Calculated properties

MACE-MPA-0 (machine-learned potential) gives the (010) face of CaSn in Cmcm (film thickness 5.7 Å) a surface energy of 0.42 J/m2. vdW-DF2 predicts that a nanosheet of r-boron nitride (thickness of 4 layers) has a calculated band gap of 4.19 eV. Measurements on BN (R3m) find an optical gap of 6.15 eV (film, 1 layer, 4 K, deep-UV reflectance contrast). GGA-PBE gives nickel in Im-3m (remark: doubtful) a density of states within about 0.4 eV of the Fermi level of 1.679 states/eV per atom and a spin polarisation near the Fermi level of -53.54 %. GGA-PBEsol gives the (110) face of ditantalum pentoxide in Cmmm (film thickness 11.1 Å) an electron affinity of 4.15 eV. When Ta2O5 (phase not stated) is measured, the electron affinity is 3.3 eV. GGA-PBE gives monoclinic H2KN in P21/m a static dielectric constant of 13.8. revTPSS gives a nanosheet of H2Mg2O3 in P-3m1 (thickness of 2 layers) an electron affinity of 0.77 eV. r²SCAN gives a neutral Hf-on-Nb antisite in HfNbAlC in P-3m1 (32-atom cell) a mean outward shift of the defect site's first shell of neighbours of 0.015 Å and a largest shift of a host atom of 0.076 Å. HSE gives neutral antisite Hf on the Ti sublattice (Hf(Ti)) in hafnium titanate in P21212 (24 atoms/cell) a calculated widest gap near the Fermi level of 4.537 eV and a calculated gap between filled and empty levels of 4.537 eV. As measured, HfTiO4 (orthorhombic, Pbcn) has an optical gap of 3.42 eV (film, as deposited, indirect allowed transition, XPS Hf:Ti 0.48:0.52, optical absorption).